First-principles data

| Compound | Space group | Case | Theory | Remark | Result | experiment |
|---|---|---|---|---|---|---|
| ScGeSe$_2$I | I-4m2, no. 119 | (001) plane strained biaxially by -2.4% | LDA | - | V/N 28 Å³ per atom | - |
| β-Y2Si2O7 | C2/m | - | AM05 | - | calculated E$_g$ 5.0 eV | - |
| BiRuSc$_2$O$_6$ | R3, no. 146 | (0001) plane strained biaxially by +1.5% | PBEsol | - | calculated E$_g$ 0.0 eV | - |
| MoW$_2$O$_9$ | P-3m1, no. 164 | - | PBE | doubtful | CBM effective mass 0.23 m_e | - |
| Dy2MnNi2Si5 | Ibam | - | PBE | - | V/N 15 Å³ per atom | - |
| Al4Se3Te3 | P2/m | - | LDA | - | mean density of states in a window of roughly ±0.2 eV centred on E$_F$ 0.176 states/eV per atom | - |
| SnZn$_2$SiO$_6$ | R3, no. 146 | (0001) plane strained biaxially by +2% | optB88-vdW | - | calculated lowest direct bandgap 2.004 eV | - |
| PdPtSi$_2$ | Pmc2$_1$, no. 26 | - | PBE | - | ΔH$_f$ -0.6 eV atom⁻¹ | - |
| RuTaN$_2$ | P-3m1, no. 164 | - | r²SCAN+D3(BJ)-ATM+SOC | doubtful: it includes the strain energy of another functional's geometry | ΔH$_f$ -0.4 eV atom⁻¹ | - |
| Zn$_2$As$_3$I | C2/c, no. 15 | - | PET-MAD-S 1.6 (machine-learned potential) | - | ΔH$_f$ -0.3 eV atom⁻¹ | - |
| AlSc$_3$N$_4$ | Pm, no. 6 | - | PBEsol | - | CBM effective mass 0.51 m_e | - |
| MoWTe$_4$ | P-6m2, no. 187 | pressure: 3 GPa | rev-vdW-DF2 | doubtful | hole effective mass (harmonic mean over directions) 1.372 m_e | - |
| AlB3P4 | P-43m | +1.5% uniaxial strain along [111] | GFN1-xTB (tight binding) | - | hole effective mass (harmonic mean over directions) 0.160 m_e; strain energy per atom 2.117 meV atom⁻¹; uniaxial stress (+ tensile, − compressive) 3.128 GPa | - |
| AlGa$_2$InO$_6$ | R3, no. 146 | -4.5% axial strain in the [1-100] direction | PBE | - | V/N 10 Å³ per atom | - |
| VTiHf$_2$O$_8$ | P-42m, no. 111 | with the lattice vectors of Hf$_2$ZrTiO$_8$ | PBE | - | average nearest-neighbour interatomic distance 1.942 angstrom; average V-site bond length (8 nearest neighbors) 2.231 angstrom | - |
| HgPb$_3$Se$_4$ | R-3m, no. 166 | - | GFN1-xTB (tight binding) | - | B$_0$ 88 GPa | - |
| rock-salt ScN | - | - | LDA | - | mean density of states in a window of roughly ±0.2 eV centred on E$_F$ 0.031 states/eV per atom; G$_{VRH}$ 172.2 GPa; Young's modulus E in the Hill approximation 409.9 GPa; C11 445.9 GPa; C12 108.0 GPa; C44 174.4 GPa | - |
| B20 MnSi | P213 | - | PET-OMat-S (machine-learned potential) | - | V/N 12 Å³ per atom | volume = 11.82 Å³/atom (diffraction) |
| GeSi5 | C2/m | - | PBEsol | - | shortest Ge nearest-neighbour distance 2.393 angstrom; maximum distance from Ge to its first-shell neighbors 2.445 angstrom | - |
| TiHfMn$_2$O$_6$ | R3, no. 146 | (0001) plane strained biaxially by +1% | LDA | - | V/N 11 Å³ per atom | - |
| InCl$_3$ | R-3c, no. 167 | - | r²SCAN | - | CBM effective mass 0.46 m_e | - |
| HfZrMo4N6 | P312 | +0.5% biaxial strain in the (0001) plane | r²SCAN | - | strain along the (0001) plane normal -0.262 % | - |
| palladosilicide (Pd$_2$Si) | - | (0001) plane strained biaxially by -3% | r²SCAN | - | mean density of states in a window of roughly ±0.2 eV centred on E$_F$ 0.226 states/eV per atom; strain energy per atom 14.12 meV atom⁻¹; mean in-plane normal stress in the tension-positive convention -5.785 GPa | - |
| AlRuLa$_2$O$_6$ | I4/m, no. 87 | (001) plane strained biaxially by +0.5% | PBEsol | - | mean density of states in a window of roughly ±0.2 eV centred on E$_F$ 0.428 states/eV per atom; electron spin polarization in an energy window around E$_F$ -84.35 %; max. atomic spin moment m$_s$ 0.540 μB; strain energy per atom 0.581 meV atom⁻¹; mean in-plane normal stress in the tension-positive convention 1.623 GPa | - |
| Ti$_2$LaKO$_6$ | Amm2, no. 38 | - | PBEsol | doubtful | hole effective mass (harmonic mean over directions) 1.185 m_e | - |
| TiSi$_2$O$_6$ | C222, no. 21 | (001) plane strained biaxially by -2% | PBE | - | V/N 16 Å³ per atom | - |
| Mg$_7$CaGe$_4$ | P-43m, no. 215 | - | HSEsol | - | calculated lowest direct bandgap 0.787 eV | - |
| Mo$_5$Nb | Cmmm, no. 65 | (001) plane strained biaxially by +1% | PBEsol | - | unit cell dimension a 3.181 angstrom; cell parameter along the b axis 4.516 angstrom; cell parameter along the c axis 13.22 angstrom; density 10.01 g/cm^3; average nearest-neighbour interatomic distance 2.699 angstrom; shortest Mo nearest-neighbour distance 2.683 angstrom | - |
| Hf$_2$Ta$_3$C$_5$ | I4/mmm, no. 139 | with the lattice vectors of Ta$_3$Ti$_2$C$_5$ | optB88-vdW | - | mean density of states in a window of roughly ±0.2 eV centred on E$_F$ 0.261 states/eV per atom | - |
| Ni$_4$Fe$_3$Mn | I4/mmm, no. 139 | uniaxially strained by +1.5% along [001], zero transverse strain | MEAM (force field) | - | strain energy per atom 2.131 meV atom⁻¹; uniaxial stress (+ tensile, − compressive) 3.886 GPa | - |
| SiGe$_3$O$_8$ | Immm, no. 71 | (001) plane strained biaxially by +1.5% | PBEsol | - | maximum distance from O to its first-shell neighbors 1.918 angstrom; strain along the (001) plane normal -0.450 % | - |
| FePd$_2$Co | Cm, no. 8 | - | MACE-MPA-0 (machine-learned potential) | - | G$_{VRH}$ 56.83 GPa; Young's modulus E in the Hill approximation 152.3 GPa; Hill-averaged Poisson ratio 0.340; longitudinal wave speed c$_L$ in a polycrystal 4.875 km s⁻¹; S-wave velocity of the polycrystalline material 2.402 km s⁻¹; θ$_D$^el 334.7 K | - |